In experiments on BiNaCs2Cl6 (Fm-3m), the volume is 31.87 Å³/atom (298 K, diffraction). According to BEEF-vdW, elpasolite BiNaCs2Cl6 has an average volume per atom of 34.5 Å³ per atom. In the lab, MgI2 (P-3m1) shows a volume of 34.18 Å³/atom (150 K, diffraction). According to MS2, CdI2-type MgI2 in No. 164 has an average volume per atom of 36.6 Å³ per atom.